Experimentally, Mg4Ta2O9 (P-3c1) has a volume of 10.82 Å³/atom (diffraction). corundum-type Mg4Ta2O9 was studied in r2SCAN meta-GGA, where its average volume per atom equals 10.8 A^3/atom.
As measured, Ca3WO6 (P21/c) has a volume of 12.91 Å³/atom (diffraction). double perovskite Ca3WO6 was studied in revPBE, where its average volume per atom equals 13.5 A^3/atom.
Experiment gives GdFeO3 (Pnma) a volume of 11.50 Å³/atom (diffraction). Within optB86b-vdW, GdFeO3 (Pnma) is found to have an average volume per atom of 11.4 A^3/atom.
In the lab, GdSi (Pnma) shows a volume of 22.12 Å³/atom (diffraction). Within HSE06 hybrid DFT, GdSi (Pnma) is found to have an average volume per atom of 22.3 A^3/atom.
Measurements on NdB6 (Pm-3m) find a volume of 10.05 Å³/atom (diffraction). Within rVV10, NdB6 (Pm-3m) is found to have an average volume per atom of 10.1 A^3/atom.
Within HSE06+D3, CeRhIn5 (P4/mmm) is found to have an average volume per atom of 22.3 A^3/atom.
In experiments on CsF (Fm-3m), the volume is 27.11 Å³/atom (diffraction). Within RPBE, rock-salt CsF is found to have an average volume per atom of 31.6 A^3/atom.
Experiment gives Gd3Ga5O12 (Ia-3d) a volume of 11.87 Å³/atom (diffraction). Within AM05, Gd3Ga5O12 (Ia-3d) is found to have an average volume per atom of 11.8 A^3/atom.
In the lab, BiMn2O5 (Pbam) shows a volume of 11.59 Å³/atom (diffraction). mullite-type BiMn2O5 was studied in LAK, where its average volume per atom equals 12.1 A^3/atom.
Within HSE06+D3, LaIn3 (Pm-3m) is found to have an average volume per atom of 25.4 A^3/atom.
Within r2SCAN-L, L12 PtCu3 is found to have an average volume per atom of 12.8 A^3/atom.
In experiments on RhAs3 (Im-3), the volume is 18.86 Å³/atom (diffraction). Within vdW-DF2, skutterudite RhAs3 is found to have an average volume per atom of 21.9 A^3/atom.
In experiments on BaHo2CuO5 (Pnma), the volume is 13.67 Å³/atom (diffraction). Ho-211 (BaHo2CuO5) was studied in DFT-LDA, where its average volume per atom equals 12.8 A^3/atom.
Experiment gives Ni3B (Pnma) a volume of 9.48 Å³/atom (293 K, diffraction). Ni3B (Pnma) was studied in AM05, where its average volume per atom equals 9.1 A^3/atom.
As measured, Gd (P63/mmc) has a volume of 33.10 Å³/atom (diffraction). α-Gd was studied in r2SCANh, where its average volume per atom equals 34.4 A^3/atom.
In the lab, OsSi (P213) shows a volume of 13.22 Å³/atom (diffraction). FeSi-type OsSi (P213) was studied in GGA-PBEsol, where its average volume per atom equals 13.3 A^3/atom.